Calculated properties

According to HSE, SrTa4O11 in P6_322 has a theoretical least direct gap of 5.23 eV, a density of 7.85 g/cm³ and an energy above competing phases of -17 meV/atom. According to r²SCAN, WRu2Ir in Cmcm (wavelength: 633, thickness: 10) has a yellowness b* of -1, a chroma C* of 2, a share of sunlight that a flat surface absorbs of 37 %, a transmittance of daylight through a film 10 nm thick of 9 %, a width of the hyperbolic range of photon energy of 0.00 eV and a contrast of the reflectance between polarisations at 633 nm of 6 points. At the a Pourbaix diagram (r2SCAN+U, with tabulated energies of ions and oxides) level, YBi3O6 in P2/c (pH: 7) shows a driving force to decompose in water at pH 7 and 1.23 V of 0.08 eV per atom, a share of its atoms other than O and H that dissolve or leave as gas at pH 7 and 1.23 V of 25 % and a volume of the solids with oxygen that it turns into at pH 7 and 1.23 V, over its own of 0.7. According to r²SCAN, Au2Ta4N3 in P6_3/mmc has an energy of formation of -0.89 eV per atom. According to r²SCAN, Au2Nb4N3 in R-3m has a bulk modulus of 241 GPa. At the r²SCAN level, Hf7Pd35Te12 in C2/m shows an energy of formation of -0.61 eV per atom. According to r²SCAN, a (100) slab of Li6Cu4MgZn4Si5S20 in I-4 has a surface energy of 0.60 J/m². According to r²SCAN, La2BC in C2/m has a density of 5.21 g/cm³, a cohesive energy of 5.80 eV/atom and a states at Fermi level of 0.596 per eV per atom.